{"formula": "SnZrBa₂O₆", "sg": "Fm3̄m, cubic", "case": "at 1.5 GPa", "xc": "rigid-ion Morse (force field)", "volume [Å³/atom]": 14.3}
{"formula": "GaAl3P3Sb", "sg": "Amm2", "xc": "LAK", "volume [Å³/atom]": 23.1}
{"formula": "Ag2CoSnS4", "sg": "I-42m", "xc": "r²SCAN", "remark": "not the ground state", "volume [Å³/atom]": 22.5}
{"formula": "SiO₂", "sg": "P6₃22, hexagonal", "xc": "Vashishta (force field)", "volume [Å³/atom]": 15.1, "observed": "SiO2 (P3221): volume 12.55 Å³/atom (diffraction)"}
{"formula": "InGa3AlP5", "sg": "R3m", "xc": "GFN1-xTB (tight binding)", "volume [Å³/atom]": 22.8}
{"formula": "ScPd2Au", "sg": "P4/mmm", "xc": "LDA", "volume [Å³/atom]": 15.4}
{"formula": "PtK₂S₂", "sg": "Cmc2₁, orthorhombic", "xc": "PBEsol", "volume [Å³/atom]": 24.3, "observed": "PtK2S2 (Immm): volume 23.82 Å³/atom (diffraction)"}
{"formula": "Ge", "sg": "P43212", "case": "-1.5% biaxial strain in the (001) plane", "xc": "HSE06", "volume [Å³/atom]": 20.3, "observed": "unstrained Ge (P43212): volume 20.45 Å³/atom (diffraction)"}
{"formula": "In₂SrBa₂", "sg": "P3̄m1, trigonal", "xc": "PBEsol", "volume [Å³/atom]": 40.6}
{"formula": "Mo3S2Se4", "sg": "P-3m1", "xc": "optB86b-vdW", "volume [Å³/atom]": 19.4}
{"formula": "SnMgPb₂Te₄", "sg": "R3m, rhombohedral", "xc": "LDA", "volume [Å³/atom]": 30.2}
{"formula": "Ga₂NP", "sg": "R3m, rhombohedral", "case": "-1% uniaxial strain along [1-100]", "xc": "PBEsol", "volume [Å³/atom]": 15.5}